[r2SCAN meta-GGA] Ti₂SiB [P6₃/mmc]: V/N = 13.9 Å^3/atom
[r2SCAN meta-GGA] okayamalite (Ca₂SiB₂O₇): V/N = 10.1 Å^3/atom [lab value: volume 10.19 Å³/atom (diffraction)]
[DFT-LDA] Ta₂CTe₂ [P-3m1]: V/N = 18.7 Å^3/atom
[r²SCAN+rVV10] Cd₂In₂S₅ [R3m]: V/N = 24.2 Å^3/atom
[r2SCAN meta-GGA] Ni₃RhGe₂ [Pmc2₁]: V/N = 12.3 Å^3/atom
[r²SCAN+rVV10] CaPr2Te4 [I-42d]: V/N = 31.5 Å^3/atom
[HSE06 hybrid DFT] Sr₇Ag₈Mg(AsO₄)₈ [Cm]: V/N = 14.8 Å^3/atom
[r²SCAN+rVV10] Hg₇In₃₂MoSe₂₄ [P1]: V/N = 27.6 Å^3/atom